DFT results

Q: What does PBE+D3(BJ) give for Zn3InGaO6 [R3m, rhombohedral] (-1.5% strain applied along the [0001] axis)?
A: The electron effective mass m* is 0.17 m_e.
Experiment gives unstrained Zn3InGaO6 (R-3m) an electron mass of 0.2 m_e (Seebeck coefficient against carrier density).